First-principles data

Fe3CoSi4 [R3], +3.6% biaxial strain in the (0001) plane, other dimensions held
functional: r2SCAN
density of states within about 0.2 eV of the Fermi level: 0.467 states/eV per atom
spin polarisation near the Fermi level: -35.74 %
largest spin moment on one atom: 1.402 μB

monoclinic ordered Mg$_{0.25}$Cd$_{0.75}$Se [C2/m, monoclinic], +3% [100] uniaxial strain
functional: PBEsol
volume: 22.2 Å³/atom

tetragonal CsTl$_2$NbS$_4$ [I$\bar{4}$2m, tetragonal]
functional: HSE06
formation energy: -0.93 eV/atom

monoclinic ordered CdS$_{0.2}$Se$_{0.2}$Te$_{0.6}$ [Cm, monoclinic]
functional: Stillinger-Weber (force field)
remark: without LO-TO splitting
highest zone-center phonon: 343 cm-1

tetragonal La$_2$Bi [I4/mmm, tetragonal]
functional: r2SCAN
density: 7.845 g/cm³
mean distance to the nearest neighbour: 3.372 Å
lattice constant a: 4.706 Å
lattice constant c: 18.61 Å
mean distance from the Bi site to its 9 nearest neighbours: 3.446 Å

triclinic C$_{14}$H$_{22}$Cl$_2$Cu$_2$N$_4$O$_2$ [P$\bar{1}$, triclinic]
functional: rVV10
volume: 9.3 Å³/atom
observed: volume 9.98 Å³/atom (293 K, diffraction)

hexagonal Mo$_2$WN [P6$_3$/mmc, hexagonal]
functional: r2SCAN
density of states within about 0.2 eV of the Fermi level: 0.616 states/eV per atom

trigonal CdSnBr$_6$ [P$\bar{3}$, trigonal]
functional: r2SCAN
energy relative to the R-3 order: -0.178 meV/atom